crystal & space group & method & volume [Å³ per atom] & measured \\
\hline
Pb3Zn2S5 & #139 & MACE-MPA-0 (machine-learned potential) & 23.9 & - \\
Sr2Ta2O7 & #63 & MACE-MPA-0+D3(BJ) (machine-learned potential) & 14.2 & Sr2Ta2O7 (Cmc21): volume = 13.84 Å³/atom (diffraction) \\
delafossite AgScO2 & R-3m & PBEsol & 13.6 & - \\
Ba5Sb2OTe & #123 & vdW-DF3-opt1 & 37.2 & - \\